Calculations on marokite (Mn2CaO4) with optB88-vdW yield a spin moment at the Mn site of 3.02 Bohr magnetons. When it is measured, the ordered moment is 3.6 μB (orthorhombic, for Mn, 4.2 K). With BEEF-vdW, we obtain for BaMnF4 (space group Cmc21) a spin moment at the Mn site of 4.19 Bohr magnetons. In experiments on it, the ordered moment is 4.8 μB (for Mn, neutron diffraction). Calculations on K2Mn(SO4)2·2H2O (space group P-1, triclinic) with GGA-PBE yield a spin moment at the Mn site of 4.21 Bohr magnetons. With HSE06 hybrid DFT, we obtain for L21 SnMnPd2 a spin moment at the Mn site of 4.42 Bohr magnetons. As measured, it has an ordered moment of 4.2 μB (for Mn). Calculations on ZnMn2As2 (space group P-3m1, trigonal) with PBE0 yield a spin moment at the Mn site of 4.25 Bohr magnetons. With rVV10, we obtain for pyrophanite (MnTiO3) (space group R-3) a spin moment at the Mn site of 3.88 Bohr magnetons. Measurements on MnTiO3 (R-3) find an ordered moment of 4.55 μB (powder, for Mn, 4.2 K, neutron diffraction). Calculations on BiMn2O5 (space group Pbam) with PBE+D3 yield a spin moment at the Mn site of 2.97 Bohr magnetons. Calculations on hexagonal Mn5Si3 (space group P63/mcm) with SCAN yield a spin moment at the Mn site of 3.21 Bohr magnetons. In experiments on Mn5Si3 (P63/mcm), the ordered moment is 2.3 μB (for Mn, the largest of the sites' moments). With B3LYP, we obtain for manganosite (MnO) a spin moment at the Mn site of 4.25 Bohr magnetons. Experiment gives it an ordered moment of 5 μB (for Mn, neutron diffraction). Calculations on hübnerite (WMnO4) with revPBE+D3 (remark: D3 may have made this false) yield a spin moment at the Mn site of 3.94 Bohr magnetons. In experiments on it, the ordered moment is 4.6 μB (for Mn, at a low temperature, by neutron powder diffraction, on a polycrystal). Calculations on braunite Mn7SiO12 with revPBE+D3 (remark: D3 may have made this false) yield a spin moment at the Mn site of 3.94 Bohr magnetons. Calculations on rhodochrosite (MnCO3) (space group R-3c, rhombohedral) with vdW-DF3-opt2 yield a spin moment at the Mn site of 4.14 Bohr magnetons. When it is measured, the ordered moment is 5 μB (calcite, for Mn). Calculations on Ta2Mn3O8 (space group I41/a, tetragonal) with vdW-DF-cx yield a spin moment at the Mn site of 4.06 Bohr magnetons. Calculations on Na2MnGe2Se6 (space group I4/mcm) with vdW-DF2 yield a spin moment at the Mn site of 4.16 Bohr magnetons. Calculations on Al2MnO4 spinel with SCAN yield a spin moment at the Mn site of 3.94 Bohr magnetons. Experimentally, it has an ordered moment of 3.58 μB (spinel, for Mn, 4.2 K, tetrahedral site, inversion 0.042, not corrected for inversion, neutron diffraction). Calculations on SnMn3 (space group P63/mmc, hexagonal) with revPBE yield a spin moment at the Mn site of 3.15 Bohr magnetons. As measured, it has an ordered moment of 2.54 μB (single crystal, for Mn, single-crystal neutron diffraction at 300 K).